| formula | symmetry | case | theory | mean atomic volume [A^3/atom] | measured |
|---|---|---|---|---|---|
| cesium copper iridium bromide Cs₂CuIrBr₆ | Fm-3m, No. 225 | - | DFT (PBEsol) | 27 | - |
| Li₂SiSeO₆ | R3, No. 146 | - | MS2 | 9 | - |
| Ti-Pt compound TiPt₇ | I4/mmm, No. 139 | +1% biaxial strain in the (001) plane | PET-OMat-S (machine-learned potential) | 16 | - |
| tetragonal SiS2 | I-42d | - | PBEsol+D3(BJ) | 20 | volume = 21.34 Å³/atom (diffraction) |